{"compound": "GaBSF4", "space_group": "F-43m, No. 216", "system": "on the lattice of InBSF4", "method": "GGA-PBEsol", "theoretical E_gap [eV]": 0.00}
{"compound": "Ru3Pd2Ge2Si3", "space_group": "Cmmm, No. 65", "method": "GGA-PBEsol", "theoretical E_gap [eV]": 0.00}
{"compound": "molybdenum gallium arsenide (MoGaAs)", "space_group": "I4mm, No. 107", "system": "+1.6% biaxial strain in the (110) plane", "method": "GGA-PBEsol", "theoretical E_gap [eV]": 0.00}
{"compound": "aluminum antimonide (AlSb)", "system": "+1% biaxial strain in the (001) plane", "method": "GW (G₀W₀@PBE)", "theoretical E_gap [eV]": 1.55, "observed": "unstrained AlSb (F-43m): band gap 1.65 eV (indirect)"}
{"compound": "calcium rhodium oxide (CaRh2O4)", "space_group": "Fd-3m, No. 227", "system": "+3% shear strain between [001] and [110]", "method": "GGA-PBE", "theoretical E_gap [eV]": 1.15}
{"compound": "Tl2ClI", "space_group": "Amm2", "method": "vdW-DF-cx", "theoretical E_gap [eV]": 1.64}
{"compound": "ScCu2GaO4", "space_group": "P-3m1", "system": "+3% biaxial strain in the (0001) plane, other dimensions held", "method": "GGA-PBE", "theoretical E_gap [eV]": 0.59}
{"compound": "lithium tantalum niobium oxide (Li2TaNbO6)", "space_group": "Pmm2, No. 25", "method": "WC", "theoretical E_gap [eV]": 1.72}
{"compound": "α-bismuth trifluoride", "system": "started as P-43m", "method": "B3LYP", "theoretical E_gap [eV]": 6.22}
{"compound": "platinum disulfide (PtS2)", "system": "2D form", "method": "PBE+SOC", "theoretical E_gap [eV]": 1.71}
{"compound": "molybdenum cobalt nickel silicide (MoCoNiSi3)", "space_group": "R3m, No. 160", "method": "GGA-PBEsol", "theoretical E_gap [eV]": 0.00}
{"compound": "AlB7N8", "space_group": "Amm2, No. 38", "method": "GFN1-xTB (tight binding)", "remark": "doubtful: it relaxed to a cell whose proportions differ from the given one's by over 8%", "theoretical E_gap [eV]": 1.21}
{"compound": "rock salt lithium bromide", "space_group": "Fm-3m, No. 225", "system": "at 6 GPa", "method": "HSE06@PBE", "theoretical E_gap [eV]": 6.83, "observed": "LiBr (NaCl structure, Fm-3m) at ambient pressure: band gap 7.6 eV"}
{"compound": "beta-HgS", "space_group": "F-43m", "system": "on the lattice of CdS", "method": "r2SCAN+rVV10", "theoretical E_gap [eV]": 0.00, "observed": "HgS (F-43m): optical gap 0.54 eV (film, absorption edge from transmission and reflection)"}
{"compound": "magnesium cadmium sulfide (MgCdS2)", "space_group": "R3m, No. 160", "system": "-1% biaxial strain in the (0001) plane", "method": "HSE06@PBE", "theoretical E_gap [eV]": 2.90}
{"compound": "wurtzite MgO", "space_group": "P63mc", "system": "-3% biaxial strain in the (11-20) plane", "method": "GGA-PBEsol", "theoretical E_gap [eV]": 3.35, "observed": "unstrained MgO (rock-salt, Fm-3m): band gap 8.0 eV (approximate value)"}